First-principles data

Task: estimate the DFT (r2SCAN) result for tetragonal ScIrGa5 [No. 123].
Answer: DOS within ~0.2 eV of EF 0.278 states/eV per atom

Q: What does HSEsol give for tetragonal CoPtNi2GeSi [No. 99]?
A: The mean atomic volume is 11.9 A^3/atom.

Q: What does DFT (PBEsol) give for tetragonal BaRh2GaAs [No. 107]?
A: The DOS within ~0.2 eV of EF is 0.303 states/eV per atom, the shear modulus (VRH average) is 44.45 GPa, the E_Hill is 110.5 GPa, the c11 is 157.6 GPa, the c12 is 64.73 GPa and the c13 is 50.34 GPa.

Q: What does hybrid DFT (HSE06) give for cubic TiMo [No. 227]?
A: The mean atomic volume is 15.7 A^3/atom.

Q: What does DFT (PBEsol) give for rhombohedral Zr2Ta3Ir [No. 166]?
A: The intrinsic resistivity at 300 K is 20.4 μΩ·cm.

Q: What does r²SCAN-L give for B2 MgSc [No. 221]?
A: The computed band gap Eg is 0.00 eV.

Q: What does DFT (r2SCAN) give for monoclinic Sr3La3P3Te2Se [No. 8]?
A: The E_form is -1.91 eV/atom.

Q: What does PET-OMat-S (machine-learned potential) give for monoclinic Ca2ZnCd3Ga2Al2 [No. 5]?
A: The compression modulus is 50 GPa.

Q: What does hybrid DFT (HSE06) give for LiGaO2 [I41/amd]?
A: The computed Eg (direct) is 5.561 eV.
In experiments on LiGaO2 (Pna21), the band gap is 5.6 eV (powder, optical band gap).

Q: What does G0W0+BSE give for tetragonal In2GaF5 [No. 107] (uniaxially strained by +1% along [110])?
A: The RI at 589 nm (incl. excitons) is 1.897.

Q: What does SevenNet-0+D3(BJ) (machine-learned potential) give for high-temperature tetragonal niobyl phosphate (-0.8% biaxial strain parallel to (100)) (remark: without LO-TO splitting)?
A: The highest phonon wavenumber at q = 0 (without LO–TO splitting) is 1119 cm^-1.

Task: estimate the MACE-MPA-0 (machine-learned potential) result for monoclinic Ba4SnSiO8 [No. 6] (remark: doubtful: the cell and its end members may not have kept one structure).
Answer: ΔH_mix relative to Ba2SiO4 (P21/m) and Ba2SnO4 (P21/m) 23.07 meV/atom